DFT results

Crystal; Space group; Case; Theory; Remark; Calculated smallest direct gap [eV]; observed
Nb2SeS3Br4; Cm; sheet, 1 layer; HSE06@PBE; -; 2.305; -
lithium zinc nitride; -; (110)-cut slab, about 10 Å thick, with In for the outermost Li; GGA-PBE; -; 0.872; -
CdHgZnS3; #8; (0 1 0) surface plane, 6.1 Å film; PBE+D3; -; 1.827; -
chalcopyrite copper indium telluride; -; (1 1 0) surface plane, 8.9 Å film; r²SCAN; -; 1.031; bulk CuInTe2 (I-42d): band gap = 0.95 eV
B1 strontium sulfide; -; (1 1 0) surface plane, 6.4 Å film; PBE0@PBE; -; 3.021; bulk SrS (NaCl structure, Fm-3m): smallest direct gap = 4.83 eV (2 K, at X)
ZrGe2SiO8; #65; -; SCAN; -; 2.775; -
Ga2AlP3; #156; (11-20) surface plane, 3.8 Å film; DFT-LDA; -; 2.023; -
B2NP; #156; -; GGA-PBEsol; doubtful: the gap is so narrow that the bands may be crossed or inverted; 0.876; -
ordered GaP0.5Sb0.5; #31; (1 1 0) surface plane, 10.7 Å film; HSE03; -; 1.415; -
zincblende magnesium selenide; -; (1 1 0) surface plane, 12.6 Å film; PBE+D3(BJ); -; 2.729; bulk MgSe (zinc blende, F-43m): band gap = 4.05 eV (300 K)
Sr3GaN3; P63/m; -; GGA-PBE; -; 0.795; -
aluminum phosphide; -; (110)-cut slab, about 10 Å thick; HSE06@PBE; -; 2.008; -
CsLuS2; P63/mmc; (11-20) surface, 5.9 Å film; HSE06@PBE; -; 2.937; -
Al2TeSe; R3m; sheet, 1 layer; r2SCAN+rVV10; -; 2.471; -
HfNiSi; F-43m; (110) surface, 8.1 Å film; PW91; doubtful: the gap is so narrow that the bands may be crossed or inverted; 0.328; -
ordered Sc0.5In0.5N; #156; (11-20) surface plane, 7.1 Å film; B3LYP+D3(BJ)-ATM; -; 2.784; -
MgZnO2; Cm; (010) surface, 4.9 Å film; HSE06@PBE; -; 3.882; MgZnO2 (alloy, P63mc): band gap = 4.5 eV (film)
ordered Hf0.5Zr0.5O2; #59; (1 0 0) surface plane, 3.5 Å film; DFT-LDA; -; 3.636; -
ordered Sn0.5Ge0.25Si0.25O2; #35; (0 1 0) surface plane, 9.6 Å film; HSE06@PBE; -; 2.527; -
Na2CdSnS4; #121; (0 0 1) surface plane, 16.4 Å film; GGA-PBE; -; 0.608; -
SnPtS2Se2; Pm; sheet, 2 layers; HSE06@PBE; -; 1.748; -
magnesium metasilicate; #12; -; LAK; -; 5.720; MgSiO3 (enstatite, Pbca): band gap = 8.8 eV (300 K, normal-incidence specular reflectance)
ZnHgTe2; R3m; (11-20) surface, 4.5 Å film; PBEsol+D3(BJ); -; 1.843; -
InSe; Pnnm; (001) surface, 6.2 Å film; HSE06@PBE; -; 1.444; bulk InSe (rhombohedral, R3m): smallest direct gap = 1.35 eV